DFT results

In1 Si1 in I$\bar{4}$m2 | PBE | mean atomic volume 21.5 Å^3/atom
ordered Sr$_{0.5}$Ca$_{0.5}$TaO$_3$ in Imm2 | r²SCAN | mean atomic volume 12.8 Å^3/atom
Br4 Sn1 Sr1 in P4/nmm, pressurized to 3 GPa | rVV10 | mean atomic volume 28.6 Å^3/atom
B1 Be2 F2 K1 O3 in R32 | r²SCAN+D3(BJ) | mean atomic volume 11.1 Å^3/atom [experiment: volume = 11.78 Å³/atom (diffraction)]
ordered Cd$_{0.75}$Hg$_{0.25}$Se in Pm | Stillinger-Weber (force field) | mean atomic volume 27.8 Å^3/atom
ordered PbHf$_{0.5}$Ti$_{0.5}$O$_3$ in Pmm2 | PBE+U | mean atomic volume 14.0 Å^3/atom
ordered In$_{0.5}$Ga$_{0.5}$N in P3m1, under uniaxial strain of +1.2% in the [0001] direction | AM05 | mean atomic volume 13.5 Å^3/atom
Ga1 O3 Y1 in R$\bar{3}$, R$\bar{3}$ atomic arrangement with 71% mixed pairs | MACE-MPA-0 (machine-learned potential) | mean atomic volume 12.4 Å^3/atom